Ge3SiO8 [P2/m], +1% isotropic strain within the (100) plane | PET-MAD-S 1.6+D3(BJ) (machine-learned potential) | average volume per atom 9 Å³ per atom
Ge3Si [R3m], -3% isotropic strain within the (10-10) plane | Tersoff (force field) | average volume per atom 21 Å³ per atom
NbZn [P4/mmm] | PBEsol | average volume per atom 15 Å³ per atom
ZrN [P63/mmc] | PET-MAD-S 1.6 (machine-learned potential) | average volume per atom 12 Å³ per atom; vs experiment: ZrN (Fm-3m): volume 11.99 Å³/atom (diffraction)
Lu2GaScO6 [P-6m2] | MACE-MPA-0 (machine-learned potential) | average volume per atom 13 Å³ per atom
CaAg [Cmcm], +1% isotropic strain within the (001) plane | MACE-MPA-0 (machine-learned potential) | average volume per atom 28 Å³ per atom; vs experiment: unstrained CaAg (Cmcm): volume 27.05 Å³/atom (diffraction)
V2WMoSi8 [Cmm2] | r2SCAN | average volume per atom 13 Å³ per atom
H2TaNbO6 [R3] | MACE-MPA-0 (machine-learned potential) | average volume per atom 9 Å³ per atom
Ge4Si [R-3m] | PET-OMat-S (machine-learned potential) | average volume per atom 23 Å³ per atom
4H-SiC [P63mc], initial structure: P63mc | LDA | average volume per atom 10 Å³ per atom; vs experiment: SiC (R3m): volume 10.36 Å³/atom (diffraction)
Fe5ZnO8 [F-43m], uniaxial [110] strain of -2.4% | PBE | average volume per atom 11 Å³ per atom
Ca3Ag3P2As [P-6] | r2SCAN+D3(BJ) | average volume per atom 20 Å³ per atom
Zr2CSi [Pmmn], P = 4.5 GPa | PBE | average volume per atom 16 Å³ per atom
SnSSe [Cm] | r2SCAN+D3(BJ) | average volume per atom 25 Å³ per atom
AlBNSb [P-6m2] | PBE+D3 | average volume per atom 20 Å³ per atom
Mg2CdZnS4 [I-42m], -1.2% biaxial strain in the (001) plane | PET-MAD-S 1.6 (machine-learned potential) | average volume per atom 22 Å³ per atom
AlGaO3 [Pnma] | r2SCAN | average volume per atom 9 Å³ per atom
TaZrCN [P3m1], uniaxial [1-100] strain of -1.2% | r2SCAN+D3(BJ)-ATM | average volume per atom 12 Å³ per atom
TaNb3N4 [C2/m] | PET-OMat-S (machine-learned potential) | average volume per atom 11 Å³ per atom
Mg2Zn2SeTe3 [Fmm2], -1.5% uniaxial strain along [100] | LDA | average volume per atom 28 Å³ per atom
K6NbSbSe8 [R3] | r2SCAN | average volume per atom 33 Å³ per atom
Mg2ZnO3 [P-6m2], -1% biaxial strain in the (0001) plane | rigid-ion Morse (force field) | average volume per atom 11 Å³ per atom
Cs4BiTaCl12 [R-3m], -0.5% isotropic strain within the (0001) plane | PET-MAD-S 1.6+D3(BJ) (machine-learned potential) | average volume per atom 31 Å³ per atom
CoNi3Ge2Si2 [Pm], uniaxial [001] strain of +1% | r2SCAN | average volume per atom 12 Å³ per atom